Calculated properties

MoGe₂ (space group P6₂22); DFT (r2SCAN); rise of the highest Raman-active line for 1% of linear compression: 11.2 cm⁻¹
L12 Pt₃Pb (space group Pm3̄m); DFT (PBEsol); magnetic moment: 0.00 μB/atom
Cu₃AsSe₂S₂ (space group C2); DFT (r2SCAN); transmittance of daylight through a film 10 nm thick: 48 %; plasmonic quality −ε1/ε2 at 633 nm: 0.00; reflectance at 633 nm: 31 %; contrast of the reflectance between polarisations at 633 nm: 6 points; redness a* less yellowness b*: 6.3
Ti₃Sn₇O₂₀ (space group Cmmm), element: O, site: O1; BSE on r²SCAN; depth of the O K edge's first peak under the conduction band by the Bethe-Salpeter equation: -1.6 eV; linear dichroism of the O K edge: 2.49 Mb
Be2Sn2As3P (space group C2); r²SCAN+rVV10; volume: 21.4 Å³/atom
BeSiSb₂ (space group I4̄2d); r²SCAN+rVV10; shear modulus: 45 GPa; Young's modulus: 109 GPa
Nd₃Ga₃Al₂SnO₁₄ (space group P321), (213̄1) facet; DFT (r2SCAN); surface energy: 1.39 J/m2
layered perovskite Sr₂RuO₄ (space group I4/mmm); DFT (r2SCAN); density: 5.88 g/cm³; energy above competing phases: -11 meV/atom; cohesive energy: 5.39 eV/atom; states at Fermi level: 0.22 per eV per atom [experimental value: density = 5.911 g/cm³ (K2NiF4 type)]
VMoO₅ (space group P4/n); r²SCAN+U+rVV10; share of the heat-carrying phonons' scattering that is by four-phonon collisions at 300 K by the Boltzmann equation in r2SCAN+U: 8.0 %; free path beyond which half of the heat is carried at 300 K by the Boltzmann equation in r2SCAN+U: 26.9 nm
Nd₂O₂Te (space group I4/mmm); HSE06, of the electrons alone, at long wavelengths; birefringence: 0.250; refractive index: 2.462
Pd₃Au₂H (space group Imm2); G₀W₀@r²SCAN; lifetime of electrons at 2 eV by G0W0: 11.5 fs; inelastic mean free path of electrons at 2 eV by G0W0: 12.0 nm; inelastic mean free path of electrons at 5 eV by G0W0: 2.2 nm; lifetime of holes at 2 eV by G0W0: 2.3 fs; inelastic mean free path of holes at 2 eV by G0W0: 0.5 nm
Sr₃Ga₄O₉ (space group Cmm2), (221) facet; DFT (r2SCAN); surface energy: 1.23 J/m2
LiYMo2O8 (space group P-1); r²SCAN with independent particles and HSE06's gap, at long wavelengths; long-wave birefringence by independent particles: 0.022; long-wave refractive index by independent particles: 2.02
rock-salt HfN (space group Fm-3m); DFT (r2SCAN); volume: 11.5 Å³/atom [experimental value: volume = 11.53 Å³/atom (diffraction)]
Mg₂ZnBN₃ (space group P6₃/mmc); AMSET without the carriers' screening of phonons (r²SCAN's bands fitted to HSE06's, with spin-orbit coupling); mobility of holes at 600 K by AMSET: 9 cm²/(V s); peak power factor with holes at 600 K by AMSET: 6.9 μW/(cm K²); Seebeck coefficient with 10¹⁹ holes per cm³ at 600 K by AMSET: 431 μV/K; peak figure of merit with holes at 600 K for an assumed lattice: 0.33; mobility of holes at 600 K by AMSET along the second-best axis: 13 cm²/(V s); rate at which polar phonons scatter holes in the pure crystal at 600 K: 216.2 per ps
CuV4O11 (space group Cm); r²SCAN+U with independent particles and r²SCAN+U's gap, where absorption reaches 1 per μm (remark: by direct transitions alone, 0.31 eV above the indirect gap); photon energy at which absorption reaches 1 per μm: 1.83 eV
Y5Sc4Ga4 (space group I4/m); Meep, on r²SCAN; wire-grid extinction ratio at 193 nm: 19.0 dB; wire-grid transmittance at 193 nm: 30 %
Y2CoSn6 (space group Cmmm); DFT (r2SCAN); bulk modulus: 70 GPa
ZrNbC2 (space group R-3m), spin-orbit: if heavy; r²SCAN with the coupling to phonons; Sommerfeld coefficient γ in r2SCAN, with any correction for spin-orbit coupling: 4.67 mJ/(mol K²)
CaLaMnNbO₆ (space group Pc); DFT (r2SCAN); formation energy: -3.10 eV/atom
ScZr₂In (space group I4/mmm); r²SCAN+rVV10; magnetic moment: 0.00 μB/atom
MgCrO₄ (space group Cmcm); Boltzmann equation in r²SCAN; share of the lattice thermal conductivity that is tunnelling between modes at 300 K by the Boltzmann equation in r2SCAN: 3.34 %; ratio of the best direction's lattice thermal conductivity to the worst's at 300 K by the Boltzmann equation in r2SCAN: 1.81; lattice thermal conductivity in r2SCAN at 300 K in the worst direction: 7.30 W/(m K); mean width of the phonons, as a share of their frequency, at 300 K by the Boltzmann equation in r2SCAN: 1.51 %; mean lattice thermal conductivity at 300 K by the Boltzmann equation in r2SCAN: 9.65 W/(m K)
ZnInGaO4 (space group R3m); HSEsol; calculated least direct gap: 3.06 eV; density: 6.56 g/cm³; energy above competing phases: 24 meV/atom [experimental value: ZnInGaO4 (R-3m): band gap = 3.27 eV (powder, optical gap); ZnInGaO4 (amorphous): density = 5.9 g/cm³ (film, X-ray reflectivity)]
MgGeP2 (space group I-42d); DFT (r2SCAN); electronic permittivity by r2SCAN: 8.36